Calculated properties

## WAlO4 (space group No. 65), (001) biaxial strain, ε = -0.75%
MACE-MPA-0 (machine-learned potential) results
remark: doubtful: it relaxed to a cell whose proportions differ from the given one's by over 8%
volume: 10.6 Å³/atom
experiment: unstrained WAlO4 (C2/m): volume 9.78 Å³/atom (diffraction)

## GeCu2O4 (space group C2/c)
HSE06 results
volume: 10.9 Å³/atom

## Sn4Hg4Te3Se5 (space group No. 35)
r2SCAN+rVV10 results
volume: 30.5 Å³/atom

## Ca2TeSe (space group No. 123)
LDA results
volume: 25.2 Å³/atom

## BiSeBr (space group No. 11)
HSE06+D3 results
volume: 32.7 Å³/atom

## L12 Pd3Sn, (111) biaxial strain, ε = -1.5%
r2SCAN results
volume: 15.8 Å³/atom
experiment: unstrained Pd3Sn (Pm-3m): volume 15.61 Å³/atom (diffraction)

## beta-W-type Nb3In
PBEsol results
volume: 18.2 Å³/atom
experiment: volume 18.64 Å³/atom (diffraction)

## Sn3Hg3Se5Te (space group No. 99)
r2SCAN results
volume: 26.4 Å³/atom